SnSi2O6 [C2] was studied in PBE, where its volume equals 14.9 Å³ per atom. Within PBE, Cd2BiAsS6 [P312] is found to have a volume of 25.7 Å³ per atom. Within SevenNet-l3i5 (machine-learned potential), PtRu9 [P-6m2] (pressurized to 3 GPa) is found to have a volume of 14.0 Å³ per atom. B1 AlN was studied in PBE+D3(BJ), where its volume equals 8.2 Å³ per atom. Experiment gives AlN (P63mc) a volume of 10.43 Å³/atom (diffraction). SnCSi2O8 [C2] was studied in MACE-MPA-0 (machine-learned potential), where its volume equals 12.6 Å³ per atom. Within r²SCAN, ZnBaAsF [P4/nmm] (uniaxially strained by -1.6% along [100]) is found to have a volume of 21.3 Å³ per atom. AgSb2AlSe5 [P3m1] was studied in rev-vdW-DF2, where its volume equals 23.7 Å³ per atom. Within SevenNet-l3i5 (machine-learned potential), NbLaO4 [P-4m2] is found to have a volume of 12.9 Å³ per atom. Measurements on NbLaO4 (C2/c) find a volume of 13.95 Å³/atom (diffraction). Within r²SCAN, NbTaK2O6 [Fm-3m] is found to have a volume of 12.7 Å³ per atom. AuBe [P213] was studied in PBEsol+SOC, where its volume equals 12.6 Å³ per atom. In experiments on AuBe (P213), the volume is 12.71 Å³/atom (diffraction). Within PBEsol, Sn2GeSiO8 [C2] (biaxially strained by -1% in the (001) plane) is found to have a volume of 15.6 Å³ per atom. NbW2Mo3C6 [P3m1] (+4.5% uniaxial strain along [11-20]) was studied in r²SCAN, where its volume equals 10.8 Å³ per atom. Ga5InP3As3 [P3m1] (pressurized to 3 GPa) was studied in PET-OMat-S+D3(BJ) (machine-learned potential), where its volume equals 21.6 Å³ per atom. Co13Fe4Nd2 [R3m] was studied in PBE, where its volume equals 13.2 Å³ per atom. Sn2PbSi [P21/m] was studied in PBEsol, where its volume equals 32.2 Å³ per atom. Within r2SCAN+D3(BJ), WTiO5 [I4mm] is found to have a volume of 17.2 Å³ per atom.